Sc3Pd2Al3Si (P-62m) by DFT-HSE06 → theoretical band gap 0.00 eV
orthorhombic CoAl₂TeO₈ (Cmmm, #65) by DFT-PBEsol → bulk modulus 216 GPa
rhombohedral ordered YP₀.₈Sb₀.₂ (R3̄m, #166), (112̄0) slab, d_slab = 4.0 Å by rev-vdW-DF2 (remark: doubtful: it includes the strain energy of another functional's geometry) → surface energy 1.32 J/m²
ordered ZrS₀.₅Se₁.₅, P substituting for Se (PSe) (site 3 of 3) in a sheet, 1/18 substitution by DFT-HSE06 → theoretical gap between filled and empty levels 0.000 eV
tetragonal Mg₃HfNi₄ (P4/mmm, #123) by MACE-MPA-0 (machine-learned potential) (remark: without LO-TO splitting) → top optical phonon 299 cm⁻¹
hexagonal Ti₂PBi (P6₃/mmc, #194), Te substituting for P (TeP), 1/8 substitution by DFT (LDA) (remark: doubtful: it includes the strain energy of another functional's geometry) → substitution energy 1.88 eV
trigonal ordered Ga₀.₇₅Al₀.₂₅As (P3m1, #156), neutral Al antisite on the Ga site (AlGa) (site 3 of 6), 48-atom simulation cell, with respect to the elemental phases by OFR2 (remark: doubtful: it includes the strain energy of another functional's geometry) → defect formation energy -0.32 eV
orthorhombic MnB (Cmcm, #63) by HSE12s (remark: doubtful: it relaxed to a cell whose proportions differ from the given one's by over 8%) → density of states within about 0.4 eV of the Fermi level 0.212 states/eV per atom, spin polarisation near the Fermi level -20.45 %, largest spin moment on one atom 4.141 μB
monoclinic Pb₂HgS₃ (C2/m, #12) by r2SCAN+SOC → volume 25.8 Å³ per atom
monoclinic Mg₂MnCl₆ (C2/m, #12) by vdW-DF-C09 → largest spin moment on one atom 4.592 μB
orthorhombic Mg₆Pd₅Sn (Immm, #71), (0 1 0) slab, d_slab = 10.0 Å by HISS → work function 3.28 eV
zinc blende AlAs, (1 1 0) slab, d_slab = 10.0 Å by DFT-r2SCAN → ionization potential 5.62 eV [lab value: AlAs (F-43m): ionisation energy = 6 eV]
MnS₂, 2D slab by mBEEF → ionization potential 6.28 eV
trigonal ZrPd₂O₆ (P3̄1m, #162), (112̄0) slab, d_slab = 5.1 Å by DFT-PBEsol → ionization potential 6.79 eV
orthorhombic CuSbSnS₄ (Imma, #74), neutral H interstitial (Hᵢ), 28-atom simulation cell, with respect to the elemental phases by DFT-HSE06 (remark: doubtful: it includes the strain energy of another functional's geometry) → defect formation energy 0.57 eV
triclinic In₅AlAs₄P₂ (P1, #1) by DFT-r2SCAN → energy of formation -0.42 eV per atom
monoclinic CsRbHOCl (Cm, #8), (0 1 0) slab, d_slab = 8.6 Å by DFT-HSE06 → electron affinity 0.78 eV
tetragonal KN₃ by DFT-HSE06 → bulk modulus 21 GPa [lab value: bulk modulus = 18.6 GPa (powder, X-ray equation of state)]
low-temperature orthorhombic La₂CuO₄, In substituting for Cu (InCu), 1/4 substitution by DFT-r2SCAN → lattice constant a 5.488 Å, lattice constant b 12.92 Å, lattice constant c 5.705 Å, mean distance from the doped site to its 4 nearest neighbours 2.082 Å, change in volume per atom 6.174 %
tetragonal MoRu₄Al₃ (I4/mmm, #139), (1 0 0) slab, d_slab = 10.6 Å by r2SCAN+SOC → density of states within about 0.2 eV of the Fermi level 0.606 states/eV per atom
tetragonal SrPdAl₃ (I4mm, #107), (1 0 0) slab, d_slab = 6.5 Å by DFT-HSE06 (remark: doubtful: it includes the strain energy of another functional's geometry) → surface energy 1.02 J/m²
Ir2ZnAl (Fm-3m), (110) surface, 12.7 Å film by DFT-r2SCAN → work function 5.03 eV
Ta2W4CN5 (P3m1), neutral N vacancy (site 5 of 5), 48-atom cell by DFT-HSE06 → density of states within about 0.4 eV of the Fermi level 0.318 states/eV per atom
Pt3Al (Pm-3m) by AM05 → density of states within about 0.4 eV of the Fermi level 0.617 states/eV per atom